Simulation summary

monoclinic zirconium oxide (P2_1/c, no. 14), +1.5% (001) biaxial strain
functional: LDA
remark: doubtful
CBM effective mass: 1.46 m_e

GaAlNAs (Pmm2), -3% uniaxial strain along [001]
functional: PBE+D3(BJ)
volume: 16 A^3/atom

YInN2 (P4/mmm), +2% biaxial strain in the (001) plane
functional: r²SCAN
computed Eg: 0.0 eV

InGaAs2 (P3m1), -0.5% biaxial strain in the (0001) plane
functional: revTPSS
volume: 26 A^3/atom

CaAl2Si2-type BaCd2As2 (P-3m1, no. 164)
functional: PBE+SOC
computed Eg: 0.2 eV
observed: band gap = 0.73 eV (powder, photoluminescence)

Ba2 La1 Nb1 O6 (C2/m, no. 12), -2.4% (001) biaxial strain
functional: PBE
remark: doubtful
CBM effective mass: 0.80 m_e

Nb1 O6 Pb2 Y1 (Fm-3m, no. 225), cell parameters taken from Ba2YNbO6
functional: LDA
remark: without LO-TO splitting
highest-frequency Γ mode without LO–TO splitting: 829 1/cm

tantalum(V) oxide (Cmmm, no. 65), [001] axis strained uniaxially by +1.5%
functional: LDA
strain energy per atom: 6.824 meV atom⁻¹
uniaxial stress (tension positive): 10.72 GPa

Rb3Sb (Fm-3m), at 2 GPa
functional: GW (G0W0 from PBE)
computed lowest direct band-gap energy E_dir: 2.547 eV
observed: Rb3Sb (β, Fm-3m) at ambient pressure: band gap = 1.0 eV

MgCu2SiSe4 (Pmn21)
functional: revTPSS
CBM effective mass: 0.15 m_e

Bi1 Ge1 Sb3 Sn1 Te8 (Pm, no. 6)
functional: PBE
enthalpy of formation: 0.0 eV atom⁻¹

O5 Sb2 Si1 (Cmc2_1, no. 36)
functional: mBJ
computed Eg: 3.7 eV

HfVN2 (P4/mmm), -3.6% uniaxial strain along [100], other dimensions held
functional: r²SCAN
remark: not the ground state
net spin moment: 0.5 Bohr magnetons per atom

Ba3 O9 Ru1 Sn1 Zr1 (Amm2, no. 38)
functional: PBE
theoretical density: 6.727 g/cc
mean nearest-neighbour distance: 2.213 Å
a: 4.150 Å
lattice parameter b: 5.865 Å
cell parameter along the c axis: 17.58 Å
mean Ru-site bond distance (CN = 6): 2.045 Å

niobium monophosphide (P-6m2, no. 187)
functional: PBE
density of electronic states g(E) within roughly 0.2 eV on either side of the Fermi level: 0.277 states/eV per atom

La1 Y1 (P-6m2, no. 187), under 4 GPa
functional: PET-MAD-S 1.6 (machine-learned potential)
remark: without LO-TO splitting
highest-frequency Γ mode without LO–TO splitting: 113 1/cm